Simulation summary

| crystal | space group | case | method | remark | calculated electronic band gap [eV] | measured |
|---|---|---|---|---|---|---|
| MgZnO2 | C2/m | +3% biaxial strain in the (001) plane, other dimensions held | WC | - | 1.83 | MgZnO2 (alloy, P63mc): band gap = 4.5 eV (film) |
| C51H33Cl3O4S4 | P1 | at 2 GPa | LDA | - | 2.40 | - |
| Fe2AlB2 MAB phase | - | +1.8% shear strain between [100] and [001] | PBEsol+DMFT | - | 0.00 | unstrained Fe2AlB2 (Cmmm): band gap = 0 eV (metallic, no gap) |
| trigonal Se | P3121 | - | SCAN+rVV10 | doubtful: it relaxed to a cell whose proportions differ from the given one's by over 8% | 1.09 | band gap = 1.75 eV (hexagonal, approximate value, optical) |
| B6PBi3Sb2 | P3m1 | +0.8% uniaxial strain along [1-100] | HSE06 | - | 0.50 | - |
| NbW2Al | I4_1/amd | - | HSE12s | - | 0.00 | - |
| HfSn3S6Se2 | P3m1 | -3% biaxial strain in the (10-10) plane | LDA | doubtful: the gap is so narrow that the bands may be crossed or inverted | 0.06 | - |
| C8H10N2O6 | P1 | at 3 GPa | HSE06+D3 | - | 3.62 | - |